First-principles data

tetragonal hafnium titanate (space group I4_1/amd) by HSE06+BSE → electron–hole binding energy of the lowest direct excitonic state 0.497 eV, real part of the complex refractive index at 589 nm with excitonic effects 2.228; vs experiment: HfTiO4 (orthorhombic, Pbcn): refractive index 2.2 (film, at 550 nm, annealed, XPS Hf:Ti 0.38:0.62)
BaCuAlSi2 (space group I-4m2), +0.8% uniaxial strain along [001] by r²SCAN → near-Fermi-level density of states (DOS, window half-width ≈ 0.2 eV) 0.211 states/eV per atom, strain energy per atom 0.449 meV per atom, uniaxial normal stress (compression negative) 0.772 GPa
monoclinic InGa3S2Se4 (space group Cm) by GGA-PBEsol → highest Γ-point phonon frequency of the simulation cell 369.9 cm^-1, alloy formation enthalpy from the I41md parent compounds In2SSe2 and Ga2SSe2 0.283 meV per atom, direction-averaged hole mass mh (harmonic mean) 0.351 m₀
tetragonal zirconium dihydride by LAK → near-Fermi-level density of states (DOS, window half-width ≈ 0.4 eV) 0.215 states/eV per atom
monoclinic Rb2Te5 (space group C2/m) by r²SCAN → lowest Γ-point phonon frequency excluding acoustic modes (imaginary reported as negative) 42.83 cm^-1
Mo2ReSSe5 (space group Cm) by r2SCAN+D3(BJ) → ΔEf -0.60 eV atom⁻¹
tetragonal zinc silicate (space group I-42m), +1% uniaxial strain along [001], other dimensions held by r²SCAN → theoretical smallest valence-to-conduction band gap at the same k-point 3.772 eV; vs experiment: unstrained Zn2SiO4 (willemite, R-3): band gap 5.4 eV
cubic ZrAuCu4 (space group F-43m) by HSE (remark: doubtful: it includes the strain energy of another functional's geometry) → ΔEf -0.27 eV atom⁻¹
tetragonal CaRu2GeAs (space group I4mm), -0.5% biaxial strain in the (100) plane by PET-OMat-S (machine-learned potential) → mean atomic volume 18.3 Å^3/atom
white tin (tin) by GGA-PBEsol → phonon-limited in-plane resistivity ρab at room temperature 8.731 μΩ-cm, phonon-limited resistivity along the c axis at room temperature 14.46 μΩ-cm, electron-phonon coupling constant λ 0.792, conduction-electron mean free path at room temperature 8.962 nm; vs experiment: resistivity 9.013 μΩ cm (in the basal plane, 273 K), resistivity 13.1 μΩ cm (single crystal, along c, at standard temperature), electron–phonon coupling constant 0.69 (by McMillan's formula, from measured Tc with mu*=0.1 and mean phonon frequency 110 K)
Zr2V3Ir (space group R-3m) by GGA-PBEsol → near-Fermi-level density of states (DOS, window half-width ≈ 0.2 eV) 0.698 states/eV per atom, Hill shear modulus 69.53 GPa, E_VRH 186.0 GPa, elastic stiffness c11 267.2 GPa, elastic stiffness c12 133.3 GPa, elastic stiffness c13 156.6 GPa
orthorhombic SrZnOTe (space group Cmc2_1) by HSE → mean atomic volume 23.9 Å^3/atom
tetragonal Mg2SnSiN4 (space group I-42m), at 20 GPa by r2SCAN-L → theoretical bandgap energy 2.20 eV
rock-salt zirconium nitride, +3% biaxial strain in the (111) plane by r2SCAN+D3(BJ) → near-Fermi-level density of states (DOS, window half-width ≈ 0.2 eV) 0.319 states/eV per atom, mean carrier speed at the Fermi energy 10.24 10⁵ m/s, Drude ħω_p (rms average over x, y and z) 8.583 eV, ħω_p,ab 8.526 eV, free-carrier plasma energy in the c direction 8.695 eV, (ρλ)_avg over directions 7.061 10⁻¹⁶ Ω m²; vs experiment: ZrN (Fm-3m): plasma energy 8.08 eV (film, Drude-Lorentz fit to a published dielectric function), plasma energy 7.66 eV (film, 295 K, Drude-Lorentz fit to published optical spectra)
Ga6Sb3Se2S (space group C2/m) by vdW-DF-cx → near-Fermi-level density of states (DOS, window half-width ≈ 0.4 eV) 0.380 states/eV per atom
NaCl-type indium arsenide, -1.5% uniaxial strain along [110] by HISS → lowest Γ-point phonon frequency excluding acoustic modes (imaginary reported as negative) 100.9 cm^-1